Calculated properties

- ZrTi4N5 (space group #12), -3% uniaxial strain along [010], other dimensions held: PBEsol density of states within about 0.2 eV of the Fermi level 0.382 states/eV per atom, energy relative to the unstrained cell 15.31 meV/atom, uniaxial stress, positive in tension -17.28 GPa
- Nb2WCrN2 (space group #99): PET-OMat-S (machine-learned potential) volume 12.0 Å³ per atom
- cubic La2O3, +0.8% biaxial strain in the (111) plane: PET-MAD-S 1.6 (machine-learned potential) volume 18.3 Å³ per atom; vs expt.: unstrained La2O3 (Ia-3): volume = 18.62 Å³/atom (diffraction)
- Na2CdPbO4 (space group #119), at 3 GPa: MACE-MPA-0 (machine-learned potential) bulk modulus 90 GPa
- HfTiAs2Br2, sheet, +2% biaxial strain in its plane: HSE06 (remark: doubtful) electron affinity 3.58 eV
- In2Ga3AlP6 (space group #156): PBEsol elastic constant C13 40.92 GPa, elastic constant C33 157.1 GPa, elastic constant C44 37.68 GPa, Poisson's ratio (Hill average) 0.267, Vickers hardness (empirical estimate) 6.455 GPa, longitudinal speed of sound in a polycrystal 5.712 km/s
- TiWPtCu (space group #99): EAM (force field) (remark: doubtful: it relaxed to a cell whose proportions differ from the given one's by over 8%) shear modulus (Hill average) 50.60 GPa, Young's modulus (Hill average) 138.9 GPa, elastic constant C11 218.0 GPa, elastic constant C12 156.2 GPa, elastic constant C13 171.5 GPa, elastic constant C33 199.9 GPa
- body-centered cubic Mo: rVV10 density of states within about 0.2 eV of the Fermi level 0.632 states/eV per atom, mean Fermi velocity 7.647 10⁵ m/s